{"formula": "CdCoF4", "sg": "Cmmm", "xc": "GGA-PBEsol", "maximum local spin moment [μ_B]": 2.616}
{"formula": "Sc5Ga2N7", "sg": "R-3m, No. 166", "xc": "PET-MAD-S 1.6 (machine-learned potential)", "mean atomic volume [A^3/atom]": 10.7}
{"formula": "3R-MoS2", "sg": "R3m", "case": "-1% biaxial strain in the (0001) plane", "xc": "PET-MAD-S 1.6+D3(BJ) (machine-learned potential)", "strain energy per atom [meV/atom]": 3.484, "mean in-plane stress σ∥ (positive = tensile) [GPa]": -3.177}
{"formula": "CrHfN2", "sg": "P4/mmm, No. 123", "xc": "HSE06", "maximum local spin moment [μ_B]": 3.043}
{"formula": "Nb3WO8", "sg": "Immm, No. 71", "case": "under uniaxial strain of -1% in the [010] direction", "xc": "PET-OMat-S (machine-learned potential)", "mean atomic volume [A^3/atom]": 12.3}
{"formula": "La2AgCuSi2", "sg": "P-6m2, No. 187", "xc": "GGA-PBEsol", "mean atomic volume [A^3/atom]": 21.8}
{"formula": "ordered AlP0.875As0.125", "sg": "Cm, No. 8", "case": "under biaxial strain of +1% in the (010) plane", "xc": "PET-OMAD-S (machine-learned potential)", "strain energy per atom [meV/atom]": 1.860, "mean in-plane stress σ∥ (positive = tensile) [GPa]": 1.412}
{"formula": "Cr2Te2O7", "sg": "Imma", "xc": "r²SCAN", "net spin moment [Bohr magnetons per atom]": 0.73}
{"formula": "SiNb2N3", "sg": "P-3m1, No. 164", "case": "(0001) biaxial strain, ε∥ = -3.6%, ε⊥ = 0", "xc": "GGA-PBE", "average DOS within approximately ±0.4 eV of the Fermi level [states/eV per atom]": 0.290, "strain energy per atom [meV/atom]": 62.68, "mean in-plane stress σ∥ (positive = tensile) [GPa]": -30.67}
{"formula": "Pt2NiSi6", "sg": "P-3m1", "xc": "GGA-PBE", "mean atomic volume [A^3/atom]": 15.5}
{"formula": "2H-zinc sulfide", "case": "-3% [11-20] uniaxial strain, lateral dimensions fixed", "xc": "HSE06@PBE", "calculated Eg [eV]": 3.48, "experimental value": "unstrained ZnS (2H, P63mc): band gap = 3.91 eV (2 K, gap at Gamma)"}
{"formula": "galena (PbS)", "sg": "Fm-3m", "xc": "r²SCAN", "shear modulus (VRH average) [GPa]": 32.35, "Hill-averaged Young's modulus [GPa]": 81.86, "C11 [GPa]": 138.9, "C12 [GPa]": 17.67, "C44 [GPa]": 20.66, "experimental value": "shear modulus = 31.9 GPa (galena, 298 K, isotropic average), Young's modulus = 70.2 GPa (rock salt, ultrasonic sound velocity), C11 = 127 GPa (galena, single crystal, 298 K), C12 = 29.8 GPa (300 K), C44 = 25 GPa (single crystal)"}
{"formula": "PbGe3Se4", "sg": "Pm, No. 6", "case": "under biaxial strain of +3% in the (001) plane", "xc": "LDA", "mean atomic volume [A^3/atom]": 24.1}
{"formula": "Mn2NBr", "sg": "R-3m, No. 166", "xc": "GGA-PBE", "remark": "not the ground state", "calculated Eg [eV]": 0.00}
{"formula": "B3Nb3N8", "sg": "P-6", "xc": "PET-OMAD-S (machine-learned potential)", "frequency of the lowest Γ-point optical mode (negative values denote imaginary frequencies) [cm^-1]": -301.6}
{"formula": "CaZrO2I2", "sg": "P4mm, No. 99", "case": "under an applied pressure of 2 GPa", "xc": "LDA", "average electron effective mass [m_e]": 0.67}
{"formula": "Ge2Si", "sg": "C2/m, No. 12", "case": "(010) biaxial strain, ε∥ = +1%, ε⊥ = 0", "xc": "GGA-PBEsol", "strain energy per atom [meV/atom]": 2.585, "mean in-plane stress σ∥ (positive = tensile) [GPa]": 1.865}
{"formula": "ordered CdS0.5Se0.5", "sg": "P4/mmm, No. 123", "xc": "rVV10", "mean atomic volume [A^3/atom]": 22.6}
{"formula": "Mg4CdZnO6", "sg": "P2/m, No. 10", "case": "under an applied pressure of 16 GPa", "xc": "GGA-PBEsol", "static dielectric constant κ": 11.7}
{"formula": "ThAu", "sg": "Cmcm, No. 63", "xc": "r²SCAN", "average DOS within approximately ±0.2 eV of the Fermi level [states/eV per atom]": 1.038, "⟨vF⟩ [10⁵ m/s]": 3.383}
{"formula": "BaPbZr2O6", "sg": "Pmm2", "case": "+3% biaxial strain in the (010) plane", "xc": "GGA-PBE", "mean atomic volume [A^3/atom]": 15.6}
{"formula": "ZrTa2C3", "sg": "P-3m1", "xc": "MACE-MPA-0 (machine-learned potential)", "ΔEf [eV per atom]": -0.77}
{"formula": "BiVTe4", "sg": "P2/m, No. 10", "xc": "GGA-PBEsol", "net spin moment [Bohr magnetons per atom]": 0.14}
{"formula": "Mg6ZnO7", "sg": "R-3m, No. 166", "case": "under biaxial strain of -1.2% in the (0001) plane", "xc": "GGA-PBE", "average electron effective mass [m_e]": 0.44}
{"formula": "Ge6SiC5", "sg": "Cm, No. 8", "xc": "LAK", "remark": "doubtful: it includes the strain energy of another functional's geometry", "ΔEf [eV per atom]": 0.81}
{"formula": "CoFe3B4", "sg": "Pm, No. 6", "case": "under biaxial strain of -3.6% in the (010) plane", "xc": "LDA (VWN)", "calculated Eg [eV]": 0.00}
{"formula": "cubic cesium thallium trichloride", "sg": "Fm-3m, No. 225", "case": "under uniaxial strain of -1.5% in the [111] direction", "xc": "PBEsol+D3", "average electron effective mass [m_e]": 0.20}
{"formula": "B1 indium nitride", "xc": "r²SCAN", "bulk modulus B0 [GPa]": 186, "experimental value": "bulk modulus = 170 GPa"}
{"formula": "ordered W0.25Mo0.75Te2", "sg": "Imm2, No. 44", "xc": "LDA", "calculated minimum vertical band gap [eV]": 0.932}
{"formula": "tantalum nitride (TaN)", "sg": "P63/mmc, No. 194", "case": "under biaxial strain of -0.5% in the (11-20) plane", "xc": "LDA", "average DOS within approximately ±0.2 eV of the Fermi level [states/eV per atom]": 0.171, "⟨vF⟩ [10⁵ m/s]": 4.197}
{"formula": "scandium aluminate (ScAlO3)", "sg": "R-3, No. 148", "xc": "WC", "mean atomic volume [A^3/atom]": 10.1, "experimental value": "ScAlO3 (Pnma): volume = 9.30 Å³/atom (diffraction)"}
{"formula": "Ba4BiAsSb2O12", "sg": "I4/mmm", "case": "+1% uniaxial strain along [001]", "xc": "GGA-PBEsol", "calculated Eg [eV]": 0.00}